First-principles data

With DFT (PBE), we obtain for LaFe9Si4 (I4/mcm) an average volume per atom of 12.7 A^3/atom.

With DFT-LDA, we obtain for Hf2GeSn (P3m1) (remark: doubtful: it includes the strain energy of another functional's geometry) a heat of formation of 0.42 eV/atom.

With DFT (PBE), we obtain for Na2La2Si3O10 (I4/mmm) a theoretical band gap of 2.51 eV.

With DFT (PBEsol), we obtain for manganese tetraboride (Immm) (spins alternating (110) planes) an average volume per atom of 7.2 A^3/atom. As measured, MnB4 (C2/m) has a volume of 7.33 Å³/atom (diffraction).

With DFT (PBE), we obtain for Ti3NbN4 (P4/mmm) a heat of formation of -1.55 eV/atom.

With DFT-LDA, we obtain for VMoSe3S (P3m1) (at 2 GPa) a net spin moment of 0.04 Bohr magnetons per atom.

Calculations on L12 NbRu3 (-2.4% biaxial strain in the (001) plane) with PBE+D3(BJ) yield a density of states N(E) averaged over approximately EF ± 0.2 eV of 1.093 states/eV per atom, a mean magnitude of the group velocity on the Fermi surface of 4.831 10⁵ m/s, an energy difference ΔE with respect to the unstrained lattice of 21.32 meV per atom and a mean in-plane normal stress in the tension-positive convention of -10.32 GPa.

Calculations on YPt2Si2 (I4/mmm) with MACE-MPA-0 (machine-learned potential) yield a heat of formation of -1.04 eV/atom.

With PET-MAD-S 1.6 (machine-learned potential), we obtain for SrMg2Pb (P4/mmm) (remark: doubtful: it relaxed to a cell whose proportions differ from the given one's by over 8%) an elastic stiffness coefficient c44 of 24.04 GPa, a Poisson's ratio (Voigt–Reuss–Hill average) of 0.342, a polycrystalline longitudinal sound velocity of 2.978 km/s, a transverse sound velocity vt of the polycrystalline aggregate of 1.461 km/s and an elastic Debye temperature θD of 156.7 K.

With PBE+D3(BJ), we obtain for MgSnO2 (P4mm) (at 6 GPa) a cell parameter a of 3.815 Å, a lattice constant c of 3.977 Å, a mass density of 5.022 g cm⁻³, an average distance from each atom to its closest neighbor of 2.038 Å, a minimum first-shell distance around O of 1.986 Å and a longest center-to-vertex distance in the O coordination polyhedron of 2.194 Å.

With DFT (PBE), we obtain for Li2TaNbO6 (R3) (+2.4% biaxial strain in the (0001) plane) an average volume per atom of 11.2 A^3/atom.

Calculations on TiWAl (P-6m2) (at 2.5 GPa) with DFT (PBEsol) yield a cell parameter a of 4.474 Å, a lattice constant c of 2.651 Å, a mass density of 9.348 g cm⁻³, an average distance from each atom to its closest neighbor of 2.606 Å, a minimum first-shell distance around Ti of 2.583 Å and a longest center-to-vertex distance in the Ti coordination polyhedron of 2.903 Å.

Calculations on W3MoGeSi7 (Pm) (-1% biaxial strain in the (010) plane) with PET-OMat-S (machine-learned potential) yield an energy difference ΔE with respect to the unstrained lattice of 4.736 meV per atom and a mean in-plane normal stress in the tension-positive convention of -5.526 GPa.

With PET-OMat-S (machine-learned potential), we obtain for Cu3Se2 (P-42_1m) (+1.5% biaxial strain in the (001) plane) an energy difference ΔE with respect to the unstrained lattice of 2.233 meV per atom and a mean in-plane normal stress in the tension-positive convention of 1.320 GPa.

Calculations on TaWS4 (P-3m1) (-1.2% biaxial strain in the (0001) plane) with DFT (PBE) yield a density of states N(E) averaged over approximately EF ± 0.4 eV of 0.319 states/eV per atom.

With DFT (r2SCAN), we obtain for B2 cesium bromide a melting temperature Tm of 734.0 K. In experiments on CsBr (Pm-3m), the melting point is 908 K (evaluated literature value).

Calculations on HfSnSe4 (P-4m2) with DFT (PBE) (remark: doubtful: it includes the strain energy of another functional's geometry) yield a heat of formation of -0.61 eV/atom.

With DFT-LDA, we obtain for Hf2AuAl3 (R-3m) (-1.2% biaxial strain in the (11-20) plane) an out-of-plane strain ε⊥ for the (11-20) orientation of 0.773 %.

With vdW-DF2, we obtain for Hf2NSe (Pmm2) a heat of formation of -1.08 eV/atom.

With PET-MAD-S 1.6 (machine-learned potential), we obtain for TaSiC2 (P3m1) a heat of formation of -0.04 eV/atom.

Calculations on In4Se3S (P3m1) (+0.5% uniaxial strain along [1-100]) with MACE-MPA-0+D3(BJ) (machine-learned potential) yield an energy difference ΔE with respect to the unstrained lattice of 0.135 meV per atom and a uniaxial stress (+ tensile, − compressive) of 0.293 GPa.

With PET-OMAD-S+D3(BJ) (machine-learned potential), we obtain for CaSc2Si2 (P4mm) (remark: without LO-TO splitting) a highest phonon wavenumber at q = 0 (without LO–TO splitting) of 399 cm⁻¹.

Calculations on Ge3Si3N8 (Pm) (+0.5% uniaxial strain along [001]) with PBEsol+D3(BJ) yield an average electron effective mass of 0.37 m_e.

With DFT (PBE), we obtain for half-Heusler LuNiBi (F-43m) a frequency of the lowest Γ-point optical mode (negative values denote imaginary frequencies) of 124.4 cm⁻¹.

With EAM (force field), we obtain for Ni3Pd (P-6m2) a frequency of the lowest Γ-point optical mode (negative values denote imaginary frequencies) of 66.97 cm⁻¹.

With DFT (PBEsol), we obtain for HgMnSe2 (P3m1) an average volume per atom of 26.5 A^3/atom.

With PW91, we obtain for Sr2Cu3O4Cl2 (I4/mmm) (remark: doubtful) a net spin moment of 0.00 Bohr magnetons per atom.

With r²SCAN+rVV10, we obtain for Li2OsFeN6 (R-3) (at 8 GPa) a density of states N(E) averaged over approximately EF ± 0.2 eV of 0.596 states/eV per atom and a largest single-site spin moment (m_max) of 0.008 μ_B.

Calculations on AgLiTa2O6 (R3) (on the lattice of NaLiTa2O6) with DFT (PBE) yield an average distance from each atom to its closest neighbor of 2.008 Å and an average nearest-neighbor distance at the 6-coordinate Ag site of 2.545 Å.

Calculations on Pb4S2SeTe (I-4m2) with DFT (r2SCAN) yield an average electron effective mass of 0.17 m_e.

Calculations on a freestanding sheet of germanium monoxide with DFT-LDA yield an ionization energy of 5.92 eV.

With DFT (PBE), we obtain for tetragonal strontium magnesium tungstate (-3% biaxial strain in the (001) plane) a static dielectric constant ε0 of 20.3.